Simulation summary

DFT-r2SCAN predicts that monoclinic Ir4NiPd3Ge3Si5 (Pm) has a mean density of states in a window of roughly ±0.4 eV centred on EF of 0.263 states/eV per atom and an E_mix (ref. Ir4Ni4Ge3Si5 and Ir4Pd4Ge3Si5, both Pm) of 9.964 meV per atom.

DFT-PBE gives Pt2CuAl2 (P3m1) a mean density of states in a window of roughly ±0.4 eV centred on EF of 0.419 states/eV per atom.

DFT-PBE gives a neutral Si-site vacancy in tetragonal LaMn2Si2 (I4/mmm) (25 atoms per supercell) a mean density of states in a window of roughly ±0.4 eV centred on EF of 0.782 states/eV per atom, a spin polarization around the Fermi energy of -24.71 %, a net spin magnetic moment per cell of 20.53 Bohr magnetons and a largest single-site spin moment (m_max) of 2.492 Bohr magnetons.

r2SCAN+D3(BJ) gives tetragonal ordered Al0.5Ga0.5As (P4/mmm) a mean density of states in a window of roughly ±0.4 eV centred on EF of 0.409 states/eV per atom and an E_mix (ref. AlAs and GaAs, both Fm-3m) of 4.049 meV per atom.

DFT-PBEsol gives B2 CuZn a mean density of states in a window of roughly ±0.4 eV centred on EF of 0.254 states/eV per atom.

DFT-PBEsol gives Na2IrO3 (C2/m) a mean density of states in a window of roughly ±0.4 eV centred on EF of 0.471 states/eV per atom, a spin polarization around the Fermi energy of -43.55 % and a largest single-site spin moment (m_max) of 0.457 Bohr magnetons. As measured, it has an ordered moment of 0.22 μB (single crystal, for Ir, single-crystal neutron diffraction).

DFT-PBE predicts that a neutral Co antisite on the Fe site (site 3 of 4) in monoclinic Fe7Co6Ni (P2/m) (28 atoms per supercell) has a mean density of states in a window of roughly ±0.4 eV centred on EF of 0.817 states/eV per atom, a spin polarization around the Fermi energy of -61.59 %, a net spin magnetic moment per cell of 60.43 Bohr magnetons and a largest single-site spin moment (m_max) of 2.825 Bohr magnetons.

WC gives orthorhombic Ti3Ni3Cd2Si (Amm2) a mean density of states in a window of roughly ±0.4 eV centred on EF of 0.761 states/eV per atom.